Simulation summary

Au2 Nb1 V1 (P4/mmm) (+1.5% biaxial strain in the (110) plane) was studied in optPBE-vdW (remark: without LO-TO splitting), where its top zone-centre optical mode equals 186 cm⁻¹.
In4 K1 (I4/mmm) was studied in DFT (PBEsol), where its atomic volume equals 29.3 A^3/atom.
Hg1 Li1 Na1 Se4 Si1 (I-4) was studied in r²SCAN+D3(BJ)-ATM, where its atomic volume equals 25.6 A^3/atom.
Within DFT (PBEsol), In1 Ru2 Y3 (P4/mmm) (+2% biaxial strain in the (110) plane) is found to have an atomic volume of 21.7 A^3/atom.
In experiments on TeO2 (P41212), the highest zone-centre phonon is 786 cm⁻¹ (at 85 K, by Raman scattering, on a single crystal). gamma-TeO<sub>2</sub> (+1.5% shear strain between [010] and [001]) was studied in N12 (remark: without LO-TO splitting), where its top zone-centre optical mode equals 804 cm⁻¹.
Within DFT (LDA), Ag1 Al1 F6 In2 (Fm-3m) is found to have an atomic volume of 14.3 A^3/atom.
Within r²SCAN+D3(BJ), Ag1 H2 I4 Rb1 (I222) is found to have a ΔH<sub>f</sub> of -0.68 eV/atom.
Within HSE06+D3(BJ), Bi3 O2 S3 (I4/mmm) (remark: without LO-TO splitting) is found to have a top zone-centre optical mode of 560 cm⁻¹.